According to HSEsol, Al1 N1 (space group F4̄3m) has a volume of 10.3 Å³/atom. As measured, Al1 N1 (P63mc) has a volume of 10.43 Å³/atom (diffraction).

At the r²SCAN0 level, Cl4 Cu1 Rb2 (space group Cmce) shows a lattice constant a of 15.626 Å, a lattice constant b of 7.162 Å and a lattice constant c of 7.162 Å. Experiment gives it a = 15.534, b = 7.197, c = 7.187 Å (diffraction, on the paper's own axes).

According to vdW-DF2, high-temperature Ru₂Ge₃ has a formation energy of -0.11 eV/atom.

According to LAK, Heusler Ni₂TiAl (remark: in its own antiferromagnetic order) has a magnetic moment of 0.00 μB/atom.